{"compound": "CoPt3Al6", "space_group": "P3m1", "method": "SevenNet-0 (machine-learned potential)", "E_f [eV atom⁻¹]": -0.87}
{"compound": "cubic GaSb", "system": "+2% biaxial strain in the (001) plane", "method": "LAK", "strain energy per atom [meV per atom]": 6.469, "average in-plane normal stress (+ tensile, − compressive) [GPa]": 1.559}
{"compound": "orthorhombic PtNiSi₂ (platinum nickel silicide)", "space_group": "Pmn2₁", "system": "+3% uniaxial strain along [010]", "method": "optB88-vdW", "density of electronic states g(E) within roughly 0.2 eV on either side of the Fermi level [states/eV per atom]": 0.282}
{"compound": "YFe5", "space_group": "P6/mmm", "system": "-3% biaxial strain in the (0001) plane", "method": "DFT (PBEsol)", "density of electronic states g(E) within roughly 0.2 eV on either side of the Fermi level [states/eV per atom]": 0.880, "spin polarization near the Fermi level [%]": 3.08, "maximum local spin moment [Bohr magnetons]": 1.880, "average in-plane normal stress (+ tensile, − compressive) [GPa]": -9.623}
{"compound": "PdNi2", "space_group": "P-3m1", "method": "PET-OMat-S (machine-learned potential)", "atomic volume [Å^3/atom]": 12.5}
{"compound": "orthorhombic In₃AlP₂As₂", "space_group": "Pmm2", "system": "Pm order", "method": "PET-OMat-S (machine-learned potential)", "relative energy vs. Pmm2 ordering [meV per atom]": -2.963}
{"compound": "AgBi2S3Br", "space_group": "P21/m", "system": "+2.4% uniaxial strain along [100], other dimensions held", "method": "hybrid DFT (HSE06)", "remark": "doubtful: the step to a band edge, which was taken from another method's bands, may not hold here", "calculated band gap E_g [eV]": 1.36}
{"compound": "Na4Au2SbAs", "space_group": "Amm2", "system": "+1.5% biaxial strain in the (100) plane", "method": "DFT (PBEsol)", "remark": "doubtful", "m_e* [m_e]": 0.12}
{"compound": "tetragonal YAlN₂ (yttrium aluminum nitride)", "space_group": "P4̄m2", "method": "DFT (PBEsol)", "lowest zone-centre optic mode frequency (negative when imaginary) [cm⁻¹]": 237.8, "one-third of the trace of the high-frequency dielectric tensor": 6.447, "long-wavelength index of refraction (isotropic average)": 2.539, "birefringence (n_e − n_o)": 0.082}
{"compound": "t-ZrO₂", "system": "+1.5% biaxial strain in the (001) plane", "experiment": "unstrained ZrO2 (tetragonal, P42/nmc): band gap = 5.8 eV", "method": "PW91", "calculated band gap E_g [eV]": 3.74}
{"compound": "trigonal ZrS₂ (zirconium sulfide)", "space_group": "P3̄m1", "method": "PBE+D3(BJ)", "elastic stiffness coefficient c33 [GPa]": 46.52, "elastic stiffness coefficient c44 [GPa]": 12.84, "VRH Poisson's ratio": 0.214}
{"compound": "ordered InSe₀.₅S₀.₅", "system": "2D sheet", "method": "HSE06@PBE", "calculated band gap E_g [eV]": 2.57}
{"compound": "Ge-I", "experiment": "Poisson's ratio = 0.278 (close to -s12/s11, cube-axis value), microindentation hardness = 7.644 GPa, longitudinal speed of sound = 5.295 km/s (cubic, 0 K), transverse speed of sound = 3.2 km/s (cubic), Debye temperature = 378 K (diamond cubic, calorimetric, from low-temperature heat capacity)", "method": "DFT (r2SCAN)", "VRH Poisson's ratio": 0.202, "empirically estimated Vickers hardness [GPa]": 8.331, "polycrystalline longitudinal sound velocity [km s⁻¹]": 5.297, "speed of sound (shear waves, polycrystal) [km s⁻¹]": 3.237, "Debye temperature Θ_D from the average sound velocity [K]": 374.7}
{"compound": "GaAlO3", "space_group": "R-3", "method": "SevenNet-0 (machine-learned potential)", "lowest zone-centre optic mode frequency (negative when imaginary) [cm⁻¹]": 150.3}
{"compound": "fluorite-type LaH₂", "system": "started as I4/mmm", "method": "PW91", "density of electronic states g(E) within roughly 0.2 eV on either side of the Fermi level [states/eV per atom]": 0.328, "mean carrier speed at the Fermi energy [10⁵ m/s]": 4.961, "ΔE vs. fluorite phase [meV per atom]": 0.94}
{"compound": "rhombohedral BeHg₂Mg₂Te₅ (beryllium mercury magnesium telluride)", "space_group": "R3m", "method": "PET-OMAD-S (machine-learned potential)", "K_0 [GPa]": 40}
{"compound": "trigonal K₃NaS₂O₈", "space_group": "P3̄m1", "method": "DFT (PBE)", "m_e* [m_e]": 0.52}
{"compound": "LiPTe2", "space_group": "R3m", "method": "DFT (PBE)", "mass density [g cm⁻³]": 4.007, "mean nearest-neighbour (NN) spacing [Å]": 2.614, "cell parameter a [Å]": 4.681, "lattice parameter c [Å]": 19.20, "average P-site bond length (4 nearest neighbors) [Å]": 2.688}
{"compound": "tetragonal CaF₂ (calcium fluoride)", "space_group": "P4₂/mnm", "system": "at 2.5 GPa", "experiment": "CaF2 (Fm-3m) at ambient pressure: smallest direct gap = 12.1 eV (far-UV reflectance)", "method": "HSE06@PBE", "calculated minimum vertical band gap [eV]": 9.266}
{"compound": "TiO2", "space_group": "Fd-3m", "experiment": "TiO2 (P42/mnm): volume = 10.41 Å³/atom (diffraction)", "method": "MACE-MPA-0 (machine-learned potential)", "atomic volume [Å^3/atom]": 24.9}
{"compound": "Ni", "space_group": "Fm-3m", "experiment": "C12 = 154.9 GPa (fcc, 298 K), C44 = 123.5 GPa (fcc, single crystal, 300 K), ordered moment = 0.6 μB (for Ni, reduced to saturation at 0 K), Poisson's ratio = 0.312 (polycrystal, 293 K, soft), longitudinal speed of sound = 5.6 km/s (isotropic), transverse speed of sound = 2960 m/s (from measured elastic properties)", "method": "DFT (r2SCAN)", "elastic stiffness coefficient c12 [GPa]": 174.1, "elastic stiffness coefficient c44 [GPa]": 142.6, "maximum local spin moment [Bohr magnetons]": 0.737, "VRH Poisson's ratio": 0.292, "polycrystalline longitudinal sound velocity [km s⁻¹]": 6.235, "speed of sound (shear waves, polycrystal) [km s⁻¹]": 3.378}
{"compound": "cubic BaSrTi₂O₆ (barium strontium titanium oxide)", "space_group": "Fm3̄m", "method": "DFT (r2SCAN)", "VRH Poisson's ratio": 0.232, "polycrystalline longitudinal sound velocity [km s⁻¹]": 7.856, "speed of sound (shear waves, polycrystal) [km s⁻¹]": 4.641, "Debye temperature Θ_D from the average sound velocity [K]": 662.2}
{"compound": "tetragonal PtZnSeTe", "space_group": "P4/mmm", "system": "+2.4% uniaxial strain along [110]", "method": "DFT (r2SCAN)", "atomic volume [Å^3/atom]": 20.6}
{"compound": "trigonal GeSSe", "space_group": "P3m1", "method": "rev-vdW-DF2", "K_0 [GPa]": 36}
{"compound": "tetragonal ordered HgTe₀.₅S₀.₅", "space_group": "P4̄m2", "system": "on the lattice of Cd2TeS", "method": "BLYP", "remark": "without LO-TO splitting", "highest Γ-point phonon frequency [cm⁻¹]": 191}
{"compound": "rhombohedral TaWC₂ (tantalum tungsten carbide)", "space_group": "R3̄m", "method": "DFT (PBEsol)", "cell parameter a [Å]": 3.107, "lattice parameter c [Å]": 15.17, "mass density [g cm⁻³]": 15.26, "mean nearest-neighbour (NN) spacing [Å]": 2.190}
{"compound": "monoclinic Cd₃Zn₃STe₅", "space_group": "Cm", "system": "-1.5% biaxial strain in the (001) plane", "method": "Stillinger-Weber (force field)", "strain energy per atom [meV per atom]": 3.840, "average in-plane normal stress (+ tensile, − compressive) [GPa]": -1.408}
{"compound": "In5Cl9", "space_group": "R-3c", "system": "at 6 GPa", "method": "HSE06@PBE", "calculated minimum vertical band gap [eV]": 2.996}
{"compound": "hexagonal TiCO₄", "space_group": "P6₃mc", "method": "DFT (PBE)", "remark": "doubtful: it includes the strain energy of another functional's geometry", "E_f [eV atom⁻¹]": -1.96}
{"compound": "CaSrZr2O6", "space_group": "Amm2", "method": "SevenNet-0+D3(BJ) (machine-learned potential)", "lowest zone-centre optic mode frequency (negative when imaginary) [cm⁻¹]": -96.27}
{"compound": "monoclinic Ta₂SbVO₁₀", "space_group": "Pm", "system": "at 10 GPa", "method": "DFT (LDA)", "atomic volume [Å^3/atom]": 11.0}
{"compound": "fluorite CdF2", "space_group": "Fm-3m", "system": "on the lattice of CaF2", "experiment": "unstrained CdF2 (Fm-3m): smallest direct gap = 8.7 eV", "method": "GW (G₀W₀@PBE)", "calculated minimum vertical band gap [eV]": 6.083}